Simulation summary

cubic calcium metastannate; WC; volume: 12.9 Å3/atom; vs experimental value: volume = 12.28 Å³/atom (diffraction)